Calculated properties

formula, space group, case, measured, method, volume [Å³/atom]
La4As3, I-43d, -, -, r2SCAN+rVV10, 27.6
monoclinic dysprosium sesquioxide, C2/m, -, Dy2O3 (Ia-3): volume = 15.01 Å³/atom (diffraction), r2SCAN meta-GGA, 13.7
Mg7InV8O16, P-1, -, -, HSE06 hybrid DFT, 9.9
CuPtO2, Pmna, -, -, r2SCAN meta-GGA, 11.8
ferrous perrhenate (FeRe2O8), C2/m, -, -, r2SCANh, 16.3
Ca5MnO6, C2/m, -, -, HSE06 hybrid DFT, 13.3
Sc2Co5B4, Fmmm, -, -, r2SCAN meta-GGA, 10.3
Co3Ga2Ge2, R-3m, -, -, r2SCAN+rVV10, 12.6
Ca3MnZr4(AsO4)8, I-42m, -, -, B3LYP, 12.5
Ca7Ta32VO88, P312, -, -, r2SCAN meta-GGA, 12.8
Cu2ZnGeTeS3, P1, -, -, r2SCAN meta-GGA, 20.4
Mg3Pd7As4, C2/m, -, -, r2SCAN meta-GGA, 16.6
Ag2In2GeS6, Cc, -, -, r2SCAN meta-GGA, 23.6
Cu21Ag19, P1, -, -, r2SCAN meta-GGA, 14.3
Ca6Pd5, Immm, -, -, r2SCAN meta-GGA, 23.5
Zn8Ta7VO28, Cm, spin-restricted, -, r2SCANh, 13.2